Calculated properties

r2SCAN+rVV10 gives VMoO5 [P4/n] a maximum local spin moment of 0.725 μB. Experiment gives it an ordered moment of 0.41 μB (for V, 2 K, neutron powder diffraction). SOGGA predicts that the (010) face of MnZnF₄ [P2₁/c] (9.6 Å film) (remark: not the ground state) has a maximum local spin moment of 4.569 μB.